RhEr3B4 [Pmmm] | DFT (PBEsol) (remark: 4f levels left out) | calculated bandgap 0.0 eV
Sm6WO12 [R-3] | r2SCAN meta-GGA (remark: 4f levels left out) | calculated bandgap 3.4 eV
LiGeSi2As3 [P63/m] | HSE06 hybrid DFT | calculated bandgap 1.8 eV
PdZn15Te15 [Pmm2] | HSE06 hybrid DFT | calculated bandgap 1.3 eV
La2FeB10 [Pbam] | HSE06 hybrid DFT | calculated bandgap 0.0 eV
RuAg23LiSb7O32 [C2] | HSE06 hybrid DFT | calculated bandgap 1.2 eV
HfThCu7Ba16Te7O48 [Amm2] | r2SCAN+U | calculated bandgap 1.1 eV
Cu3PSe3S [Pmn21] | HSEsol | calculated bandgap 1.6 eV
Mg4Li4Ge3Se12 [Pc] | HSE06 hybrid DFT | calculated bandgap 2.8 eV
cubic caesium silver bismuth chloride | HSEsol | calculated bandgap 2.7 eV; vs lab value: optical gap 2.61 eV (UV-vis absorption)
SrCa6Zn8OsC16O48 [R-3] | HSE06 hybrid DFT | calculated bandgap 3.0 eV
Mg2ZnTe3 [Imm2] | HSE06 hybrid DFT | calculated bandgap 2.9 eV
Al2In2LiAs3Se2 [I-4m2] | HSE06 hybrid DFT | calculated bandgap 1.8 eV
SnIn4Mg4Te12 [C2] | HSE06 hybrid DFT | calculated bandgap 0.8 eV
BaO3 [P-421m] | HSE06 hybrid DFT | calculated bandgap 4.3 eV
Mg11GeTe8Se4 [P1] | HSEsol | calculated bandgap 2.0 eV